{"compound": "Lu₂YFe", "space_group": "Pnma, orthorhombic", "method": "PBE", "average volume per atom [A^3/atom]": 24.2}
{"compound": "ilmenite-type MnGeO3", "space_group": "R-3", "system": "-3.6% uniaxial strain along [0001], other dimensions held", "method": "revTPSS", "net spin moment [μB per atom]": 0.00}
{"compound": "Zn₅S₄Te", "space_group": "I-4m2, tetragonal", "method": "PET-OMAD-S (machine-learned potential)", "average volume per atom [A^3/atom]": 20.8}
{"compound": "Ti4AlC3", "space_group": "P63/mmc", "method": "PBE", "average volume per atom [A^3/atom]": 12.1}
{"compound": "InScO₃", "space_group": "Cm, monoclinic", "method": "PBEsol", "electron effective mass [mₑ]": 0.38}
{"compound": "ZrAg₅Sn₂", "space_group": "Pmm2, orthorhombic", "system": "(100)-plane biaxial strain: +2%", "method": "LAK", "near-Fermi-level density of states (DOS, window half-width ≈ 0.2 eV) [states/eV per atom]": 0.415}
{"compound": "PdNb₂S₆", "system": "2D slab", "method": "PBEsol", "work function φ [eV]": 5.70}
{"compound": "Sr₂Pd₂Zn", "space_group": "C2/c, monoclinic", "method": "r2SCAN", "average nearest-neighbor distance at the 4-coordinate Zn site [angstrom]": 2.622}
{"compound": "OsMnO₄", "space_group": "Cmmm, orthorhombic", "method": "RPBE", "remark": "doubtful: it relaxed to a cell whose proportions differ from the given one's by over 8%", "formation energy per atom [eV atom⁻¹]": -1.31}
{"compound": "Ga2Al2P3As", "space_group": "Cm", "system": "+1% uniaxial strain along [001]", "method": "HSE06@PBE", "calculated lowest direct band-gap energy E_dir [eV]": 1.891}
{"compound": "SnMgO2", "system": "sheet, -1% biaxial strain in its plane", "method": "GLLB-SC", "calculated band gap Eg [eV]": 3.98}
{"compound": "HfZrO₄", "space_group": "Pc, monoclinic", "method": "GLLB-SC", "electron effective mass [mₑ]": 1.78}
{"compound": "Al₅P₃As₂", "space_group": "R3m, rhombohedral", "method": "PBE", "average volume per atom [A^3/atom]": 21.9}
{"compound": "BaCl₂", "space_group": "P-62m, hexagonal", "method": "PBE+D3", "average volume per atom [A^3/atom]": 30.2, "experiment": "BaCl2 (Fm-3m): volume 32.95 Å³/atom (diffraction)"}
{"compound": "Pb₂FeNbO₆", "space_group": "Pmm2, orthorhombic", "system": "collinear AFM, moments changing sign from one (001) plane to the next", "method": "PBEsol", "largest local spin magnetic moment μ_spin [μB]": 3.528, "relative energy vs. the run started from ferromagnetic order [meV per Fe atom]": -57.36, "experiment": "PbFe0.5Nb0.5O3 (alloy, rhombohedral perovskite, R3): ordered moment 0.8 μB (polycrystal, for Fe, 77 K, neutron diffraction)"}
{"compound": "IrPt₂NiSi₄", "space_group": "Pm, monoclinic", "method": "r2SCAN", "remark": "doubtful: it includes the strain energy of another functional's geometry", "formation energy per atom [eV atom⁻¹]": -0.66}